First-principles data

[PET-MAD-S 1.6 (machine-learned potential)] NbVP2 (space group No. 44) (remark: without LO-TO splitting): ω_max(Γ) = 388 cm-1
[LAK] Mg5In (space group P-62m), neutral Mg vacancy (next to 2 In and 10 Mg), 36-atom cell: D(E) averaged from about 0.4 eV below to about 0.4 eV above EF = 0.337 states/eV per atom
[PBE] PdIrCo6 (space group No. 25): net magnetic moment μ = 1.29 Bohr magnetons per atom
[PBE] HfTaNbC3 (space group No. 156), Lu substituting for Hf (Lu(Hf)), 1 in every 4 substituted (remark: doubtful): substitution energy E_sub = 0.74 eV
[PBE] RbCd2Hg2As3 (space group P-4m2): density = 7.120 g/cc, nearest-neighbor distance averaged over all atoms = 2.885 Å, a-axis lattice constant = 5.160 Å, cell length c = 8.202 Å, Hg–neighbour distance averaged over the 5 closest atoms = 2.967 Å, Cd–neighbour distance averaged over the 5 closest atoms = 2.960 Å
[WC] fluorite-type PtSn2 (space group Fm-3m), (111) surface, 14.9 Å film: work function = 3.98 eV
[PW91] Zr2BC (space group No. 166), Ta substituting for Zr (Ta(Zr)), 1 in every 14 substituted (remark: doubtful: it includes the strain energy of another functional's geometry): substitution energy E_sub = -0.22 eV
[PBEsol] Cu2ScAlO4 (space group No. 10): a-axis lattice constant = 5.280 Å, cell length b = 3.026 Å, cell length c = 5.928 Å, β angle of the conventional unit cell = 107.5 degrees
[PBEsol] Rb2Ca2AsSb (space group No. 99), at a (001) biaxial strain of +1.5%: computed maximum gap around the Fermi energy = 1.396 eV, computed energy separation between the highest filled and lowest empty states = 1.396 eV
[PBEsol] TiSi2, (001) film, about 11 Å thick, with Zr for the outermost Ti: nearest-neighbor distance averaged over all atoms = 2.543 Å, z_max − z_min of the atomic positions = 8.937 Å, substituent–host nearest-neighbor distance in the film = 2.718 Å
[HSE06@PBE] Hf2ZrS4Te2 (space group No. 12): computed energy band gap = 1.13 eV
[r2SCAN] sodium antimonite (space group No. 15): formation energy from the elements = -1.68 eV per atom
[PBE] TaV4, (110)-oriented film, ≈8-Å-thick layer, film plane {321} in the underlying cubic frame, outermost V exchanged for Nb: computed energy band gap = 0.00 eV
[r2SCAN] NaLiCr2F8 (space group Immm) (remark: doubtful): mh* (harmonic average over directions) = 5.836 mₑ
[SevenNet-0 (machine-learned potential)] Co2PtNi (space group No. 47): K0 = 247 GPa
[PBE] HfTiGe2Si2 (space group No. 5), (100) facet, 4.3 Å thick layer: work function = 4.21 eV
[PBEsol] AlBP2 (space group P-4m2): K0 = 115 GPa
[r2SCAN] In6NP2As3 (space group No. 156), Ge substituting for As (Ge(As)) (site 3 of 3), doped with 11.1% germanium: a-axis lattice constant = 4.130 Å, cell length c = 20.52 Å, avg. dopant–NN distance (4 neighbors) = 2.586 Å, change in average atomic volume = -0.086 %
[PBEsol] iron monoboride (space group No. 141), (110) facet, 6.2 Å thick layer: surface energy σ = 2.53 J m-2
[PBE] Mg4Se3S (space group Pm-3m), Sb substituting for S, 1 in 4: substitution energy E_sub = 3.45 eV
[HSE06@PBE] CsCl-type CsBr (space group Pm-3m), (110) surface, 6.0 Å film: EA = 1.08 eV
[PBEsol] Mg3Cd (space group P63/mmc): a-axis lattice constant = 6.243 Å, cell length c = 5.006 Å, density = 3.643 g/cc, nearest-neighbor distance averaged over all atoms = 3.073 Å, min. internuclear distance = 3.073 Å; vs experiment: a = 6.27 Å (Ni3Sn type)
[PBEsol] NiPt3Si4 (space group No. 6): D(E) averaged from about 0.4 eV below to about 0.4 eV above EF = 0.270 states/eV per atom, VRH shear modulus G = 81.72 GPa, Young's modulus (Voigt–Reuss–Hill average) = 215.0 GPa, VRH Poisson's ratio = 0.316
[r2SCAN] L12 PtNi3 (space group No. 221), (111) facet, 10.6 Å thick layer: net magnetic moment μ = 0.78 Bohr magnetons per atom
[WC] CrFe2, (10-10)-oriented film, t_film ≈ 10 Å, surface ∥ parent {211}_cubic: net magnetic moment μ = 1.32 Bohr magnetons per atom
[PBE+D3(BJ)] NbWSe2Te2 (space group P3m1): a-axis lattice constant = 3.434 Å, cell length c = 26.32 Å
[PBE+D3] ordered Ga0.2Al0.8As (space group No. 8), neutral interstitial Al (Al(i)), supercell size: 30 atoms (remark: doubtful): total magnetic moment per cell = 0.329 Bohr magnetons, largest atomic spin magnetic moment = 0.117 Bohr magnetons
[r2SCAN] ordered Al0.25Ga0.75P (space group No. 215): mixing energy relative to GaP and AlP in the F-43m structure = 2.671 meV per atom
[PBEsol] MnBiFe2O6 (space group No. 146) (remark: not the ground state): net magnetic moment μ = 1.20 Bohr magnetons per atom
[rVV10] tungsten disulfide (space group No. 194), ultrathin sheet, number of layers: 5: ionization potential = 5.18 eV; vs experiment: WS2 (R3m): ionisation energy 5.74 eV (film, 1 layer)
[PBEsol] ordered Ta2Se0.5S0.5 (space group No. 99), (110) facet, 7.1 Å thick layer: nearest-neighbor distance averaged over all atoms = 2.569 Å, vertical distance between the film's topmost and bottommost nuclei = 5.382 Å, min. internuclear distance = 2.454 Å
[PBEsol] ordered K0.25Rb0.75H (space group No. 221): mean atomic volume = 25.1 Å3/atom